Task: estimate the SevenNet-l3i5 (machine-learned potential) result for Mo₂As₃ [C2/m].
Answer: average volume per atom 17.7 Å³ per atom

Task: estimate the PET-OMat-S (machine-learned potential) result for Hf2Ti2VN5 [I4/mmm] (at 8 GPa).
Answer: average volume per atom 10.2 Å³ per atom

Q: What does DFT-LDA give for Nb₅ZrN₆ [R32]?
A: The average volume per atom is 10.4 Å³ per atom.

Q: What does DFT (PBE) give for Al₄NiCoRu₂ [R3̄m]?
A: The average volume per atom is 12.7 Å³ per atom.

Task: estimate the DFT (PBE) result for B2 ruthenium aluminide.
Answer: average volume per atom 13.6 Å³ per atom
In the lab, RuAl (Pm-3m) shows a volume of 13.39 Å³/atom (diffraction).

Task: estimate the DFT (PBEsol) result for SnIn2Se4 [I-4m2].
Answer: average volume per atom 25.6 Å³ per atom

Task: estimate the PET-OMAD-S (machine-learned potential) result for Ag₃Ir₃Mo₂W₄ [Pm].
Answer: average volume per atom 15.1 Å³ per atom

Q: What does vdW-DF-cx give for δ′-NbN [P63/mmc]?
A: The average volume per atom is 10.6 Å³ per atom.
Measurements on it find a volume of 10.55 Å³/atom (diffraction).

Q: What does MACE-MPA-0 (machine-learned potential) give for TaCrN₂ [R3̄m]?
A: The average volume per atom is 9.5 Å³ per atom.

Task: estimate the DFT (PBE) result for Ta₄ZrC₅ [R3̄m] (-3% biaxial strain in the (0001) plane).
Answer: average volume per atom 11.1 Å³ per atom

Q: What does PET-OMAD-S (machine-learned potential) give for cubic perovskite potassium magnesium fluoride [Pm3̄m]?
A: The average volume per atom is 12.7 Å³ per atom.
In the lab, it shows a volume of 12.67 Å³/atom (diffraction).

Q: What does DFT (PBE) give for trigonal tellurium [P3₁21] (+1.5% biaxial strain in the (10-10) plane)?
A: The average volume per atom is 35.5 Å³ per atom.
As measured, unstrained Te (P3121) has a volume of 33.94 Å³/atom (diffraction).

Q: What does DFT (PBE) give for Na₂KSbI₆ [P4/m]?
A: The average volume per atom is 47.4 Å³ per atom.

Task: estimate the r2SCAN meta-GGA result for InBPSb [R3m] (at 1.5 GPa).
Answer: average volume per atom 21.5 Å³ per atom

Task: estimate the r2SCAN+rVV10 result for CrNb₄CN₄ [R3m].
Answer: average volume per atom 10.5 Å³ per atom

Task: estimate the rev-vdW-DF2 result for Al3Fe [Pm-3m] (remark: doubtful).
Answer: average volume per atom 13.5 Å³ per atom

Task: estimate the DFT (PBE) result for DyMgSrSbO₆ [F4̄3m].
Answer: average volume per atom 14.4 Å³ per atom

Q: What does DFT (PBE) give for HfZr2TiN4 [Pmm2] (-1% uniaxial strain along [100])?
A: The average volume per atom is 11.4 Å³ per atom.

Task: estimate the DFT (PBE) result for BaSr2Nb3O9 [P4/mmm] (+0.8% biaxial strain in the (110) plane).
Answer: average volume per atom 13.8 Å³ per atom

Q: What does PET-OMAD-S (machine-learned potential) give for scheelite lanthanum niobate (+0.75% biaxial strain in the (001) plane)?
A: The average volume per atom is 14.3 Å³ per atom.
As measured, unstrained LaNbO4 (C2/c) has a volume of 13.95 Å³/atom (diffraction).

Task: estimate the DFT (PBEsol) result for Ga2Al3NP4 [Cm] (-1% biaxial strain in the (100) plane).
Answer: average volume per atom 17.7 Å³ per atom

Task: estimate the DFT (PBE) result for ZrTiH2 [Pmmm] (+2% biaxial strain in the (010) plane).
Answer: average volume per atom 11.9 Å³ per atom

Task: estimate the MACE-MPA-0+D3(BJ) (machine-learned potential) result for CaZrO2I2 [P4mm] (at 2 GPa).
Answer: average volume per atom 20.8 Å³ per atom

Q: What does MACE-MPA-0 (machine-learned potential) give for In₂Ni₃Au [P6̄m2]?
A: The average volume per atom is 17.2 Å³ per atom.

Q: What does PET-MAD-S 1.6 (machine-learned potential) give for AlIn₄ScN₆ [Cm]?
A: The average volume per atom is 14.4 Å³ per atom.

Task: estimate the AM05 result for stishovite (silica).
Answer: average volume per atom 7.9 Å³ per atom
Measurements on SiO2 (P42/mnm) find a volume of 7.77 Å³/atom (diffraction).

Task: estimate the MACE-MPA-0 (machine-learned potential) result for epsilon-iron monosilicide (+1% biaxial strain in the (111) plane).
Answer: average volume per atom 10.9 Å³ per atom

Task: estimate the PET-MAD-S 1.6 (machine-learned potential) result for ZnMgSe₂ [R3m].
Answer: average volume per atom 24.5 Å³ per atom

Q: What does SevenNet-l3i5 (machine-learned potential) give for HfZrPbBaO₆ [Pmm2]?
A: The average volume per atom is 15.0 Å³ per atom.

Q: What does r2SCAN+rVV10 give for ZnSn₂MgO₄ [Imm2] (at 3 GPa)?
A: The average volume per atom is 15.2 Å³ per atom.

Task: estimate the PBE+D3(BJ) result for MoW₃Se₃Te₅ [Pm] (+1.6% uniaxial strain along [010]).
Answer: average volume per atom 23.0 Å³ per atom

Task: estimate the MACE-MPA-0 (machine-learned potential) result for Zn₂Cd₃Mg₃O₈ [Pmm2] (-1.5% biaxial strain in the (001) plane).
Answer: average volume per atom 11.1 Å³ per atom